Calculated properties

PBE0@PBE predicts that LiMgBO3 [C2/c] has a calculated minimum direct band gap of 7.307 eV. PBE+D3(BJ) gives Sn2P [I41/amd] a mean atomic volume of 23.5 Å3/atom. SevenNet-l3i5 (machine-learned potential) gives trigonal LaAl$_{2}$Ga$_{2}$ [P$\bar{3}$m1] a minimum optical phonon frequency ω$_{min}$ at the Γ point (imaginary modes negative) of 57.20 cm⁻¹. PET-OMat-S (machine-learned potential) gives rhombohedral PbCdSeTe [R3m] (4 GPa) a minimum optical phonon frequency ω$_{min}$ at the Γ point (imaginary modes negative) of 66.49 cm⁻¹. PW91 predicts that Mn6ZnGeC2 [P4/mmm] has a density of states within about 0.2 eV of the Fermi energy of 0.761 states/eV per atom, a spin polarisation near the Fermi level of -45.36 % and a maximum spin magnetic moment on a single atom of 2.325 Bohr magnetons. PBEsol predicts that monoclinic PbGeSi$_{2}$O$_{8}$ [C2/m] has a mean bond length between the Pb site and its 6 nearest neighbours of 2.112 Å. PBE+D3(BJ) predicts that monoclinic SbAs$_{7}$ [Pm] (+0.5% (100) biaxial strain) has a cell parameter a of 6.653 Å, a unit-cell parameter b of 3.871 Å, a c-axis lattice parameter of 7.236 Å, a crystal density of 6.065 g/cm^3, an average nearest-neighbor distance of 2.559 Å and a min. Sb–1NN distance of 2.692 Å. MACE-MPA-0 (machine-learned potential) predicts that CoNiSnS4 [Cm] has a bulk modulus K of 65 GPa. PBEsol predicts that hexagonal Ti$_{2}$Sn [P6$_{3}$/mmc] (remark: doubtful) has a density of states within about 0.2 eV of the Fermi energy of 0.609 states/eV per atom. vdW-DF-cx predicts that tetragonal ordered MgSn$_{0.5}$Si$_{0.5}$N$_{2}$ [I$\bar{4}$] (-1% (001) biaxial strain) has an effective mass of electrons of 0.26 m0. PBEsol predicts that Li2TaNbO6 [P4/m] (at 6 GPa) has a mean atomic volume of 10.9 Å3/atom. PBEsol predicts that orthorhombic GeTeO$_{4}$ [Cmmm] has a calculated minimum direct band gap of 1.626 eV. r²SCAN predicts that an atomically thin sheet of Sn$_{2}$ZrPtS$_{4}$Se$_{4}$ (uniaxial strain of +3% in the sheet plane, transverse to the shortest primitive vector) has a strain energy of 7.594 meV atom⁻¹ and a 2D uniaxial stress σ (positive in tension) of 2.013 N/m. optB88-vdW gives Ti [Fm-3m] (-1.5% biaxial strain in the (110) plane) a density of states within about 0.2 eV of the Fermi energy of 1.675 states/eV per atom, a mean Fermi speed of 3.548 10⁵ m/s and a ⟨σ$_{∥}$⟩ (tension positive) of -2.761 GPa. LDA gives trigonal Cs$_{5}$RbI$_{6}$ [P$\bar{3}$m1] (remark: doubtful: it includes the strain energy of another functional's geometry) a ΔH$_{f}$ of -1.81 eV per atom. PBE predicts that Ru has a mean atomic volume of 13.8 Å3/atom. As measured, Ru (P63/mmc) has a volume of 13.57 Å³/atom (diffraction). WC predicts that an atomically thin sheet of NbSnS$_{4}$ has a density of states within about 0.2 eV of the Fermi energy of 0.470 states/eV per atom. r²SCAN predicts that NbRh3 [Pm-3m] has an elastic stiffness coefficient c$_{44}$ of 192.6 GPa, an isotropic Poisson ratio (VRH) of 0.258, a longitudinal wave speed c$_{L}$ in a polycrystal of 6.479 km s⁻¹, an aggregate shear-wave velocity V$_{S}$ of 3.699 km s⁻¹ and a Debye characteristic temperature from elastic data of 502.4 K. GW (G₀W₀@PBE) gives trigonal AlYO$_{3}$ [P3m1] a calculated minimum direct band gap of 4.853 eV. PET-OMat-S (machine-learned potential) predicts that orthorhombic Hf$_{2}$SiN$_{4}$ [Imma] has a ΔH$_{f}$ of -1.23 eV per atom. r²SCAN gives cubic TiTa [Pm$\bar{3}$m] a ΔH$_{f}$ of 0.14 eV per atom. PBE gives cubic Rb$_{2}$ScAgBr$_{6}$ [Fm$\bar{3}$m] a cell parameter a of 11.06 Å, a crystal density of 3.948 g/cm^3, an average nearest-neighbor distance of 2.933 Å, a min. Sc–1NN distance of 2.664 Å and a d$_{max}$ from Sc to its first coordination shell of 2.664 Å. PBE+U gives GdLaB12 [P4/mmm] a mean atomic volume of 10.1 Å3/atom. PBE+U gives orthorhombic K$_{2}$NiInF$_{7}$ [Ima2] a mean atomic volume of 16.0 Å3/atom. revPBE predicts that TiMoAlC [P-3m1] (at 6 GPa) has a calculated electronic band gap of 0.00 eV. r²SCAN predicts that hexagonal ScInO$_{3}$ [P6$_{3}$/mmc] has a static relative permittivity of 15.3. PBEsol gives cubic RuAl$_{2}$Co [Fm$\bar{3}$m] (10 GPa) a calculated electronic band gap of 0.00 eV. LDA predicts that monoclinic ordered W$_{0.5}$Mo$_{0.5}$Te$_{2}$ [Pm] (shear strain of +4.5% between the [010] and [001] directions) has a calculated electronic band gap of 0.00 eV. LDA+U predicts that sarcopside-type Ni$_{3}$P$_{2}$O$_{8}$ (6 GPa) has a calculated electronic band gap of 3.19 eV. In the lab, Ni3P2O8 (P21/c) at ambient pressure shows a band gap of 4.74 eV (powder, diffuse reflectance). PBEsol gives an atomically thin sheet of ordered Cd$_{0.5}$Zn$_{0.5}$Br$_{2}$ an ionization energy of 7.26 eV. PET-MAD-S 1.6 (machine-learned potential) predicts that monoclinic ordered Zr$_{0.5}$Ti$_{0.5}$O$_{2}$ [Cm] (+1.2% (010) biaxial strain) has a mean atomic volume of 13.6 Å3/atom. MACE-MPA-0 (machine-learned potential) gives cubic HgZn$_{2}$Sn [F$\bar{4}$3m] a mean atomic volume of 21.9 Å3/atom.